Simulation summary

compound  space group  system  method  remark  result  experimental value
S7SeSn4  R3m  +0.75% uniaxial strain parallel to [1-100]  PET-MAD-S 1.6 (machine-learned potential)  -  energy relative to the unstrained cell 0.306 meV/atom; uniaxial stress, positive in tension 0.531 GPa  -
hexagonal lanthanum oxide  P-3m1  +2% axial strain along [0001] at fixed cross-section  PBE  -  mean distance to the nearest neighbour 2.450 Å; shortest distance from La to its first shell of neighbours 2.371 Å; longest distance from La to its first shell of neighbours 2.762 Å  -
Mg14NaV  P-6m2  -  PBEsol  -  volume 22 Å³ per atom  -
GaHSiSr  P3m1  -  PBE  -  density 4.076 g/cm³; mean distance to the nearest neighbour 2.122 Å; lattice constant a 4.192 Å; lattice constant c 4.992 Å; mean distance from the Si site to its 3 nearest neighbours 2.476 Å  a = 4.188, c = 5.003 Å (diffraction)
Mg8S7Se  P3m1  -  LDA  -  calculated smallest direct gap 2.695 eV  -
IO4Rb  F-43m  pressurized to 3 GPa  PBE0  -  calculated band gap 4.4 eV  -
ReTe2 (rhenium ditelluride)  -  2D sheet  CHGNet 0.3.0 (machine-learned potential)  -  lowest optical phonon at the zone centre (negative if imaginary) 90.91 cm⁻¹  -
ORbSY  Pmm2  -  PBEsol  -  formation energy -2.1 eV per atom  -
InSc2N3  P-3m1  on the lattice of YSc2N3  PET-MAD-S 1.6+D3(BJ) (machine-learned potential)  -  elastic constant C44 83.54 GPa; Poisson's ratio (Hill average) 0.217; longitudinal speed of sound in a polycrystal 7.339 km/s; transverse speed of sound in a polycrystal 4.412 km/s; elastic Debye temperature 630.5 K  -
MoO8Ta2V  Cm  +1% biaxial strain parallel to (001)  PBE  -  volume 13 Å³ per atom  -
CsCl-type ruthenium aluminide  -  +2% uniaxial strain parallel to [111]  PBE  without LO-TO splitting  highest zone-center phonon 314 cm⁻¹  -
In5Al2NAs6  Imm2  -  PET-OMAD-S+D3(BJ) (machine-learned potential)  -  formation energy -0.1 eV per atom  -
Al5Ni  C2/m  +4.5% biaxial strain parallel to (001)  PBEsol  -  density of states within about 0.2 eV of the Fermi level 0.428 states/eV per atom; mean in-plane stress, positive in tension 5.004 GPa  -
GaInO6Sc2  P-3m1  -  r2SCAN0  -  calculated smallest direct gap 4.875 eV  -
WSe3  P6/mmm  -  r²SCAN  -  volume 32 Å³ per atom  -
GeNi4Si3  R3  -0.5% biaxial strain parallel to (11-20)  PBEsol  -  volume 11 Å³ per atom  -
GaInP2  Pmn2_1  -  PBEsol  -  calculated smallest direct gap 0.922 eV  Ga0.5In0.5P (alloy, F-43m): band gap = 1.98 eV
In5GaN6  Cm  +1.6% uniaxial strain along [001]  LDA  -  longest distance from N to its first shell of neighbours 2.170 Å; mean transverse strain -0.527 %  -
Al3As2Sb  P3m1  -  SCAN  without LO-TO splitting  highest zone-center phonon 382 cm⁻¹  -
Cu2CoSnS4  Fmm2  +1% uniaxial strain along [001]  PBEsol  -  magnetic moment 0.0 μB per atom  -
cinnabar mercury telluride  -  +0.75% biaxial strain parallel to (0001)  PBE+D3  -  energy relative to the unstrained cell 0.564 meV/atom; mean in-plane stress, positive in tension 0.478 GPa  -
GaS  -  sheet, +2.4% biaxial strain in its plane  PET-OMat-S (machine-learned potential)  without LO-TO splitting  highest zone-center phonon 328 cm⁻¹  -
NaCl-type scandium monosulfide  -  +2% biaxial strain parallel to (001)  PBEsol  -  lowest optical phonon at the zone centre (negative if imaginary) 285.0 cm⁻¹  -
HfWO4  Pc  -  PET-MAD-S 1.6 (machine-learned potential)  -  lowest optical phonon at the zone centre (negative if imaginary) 116.2 cm⁻¹  -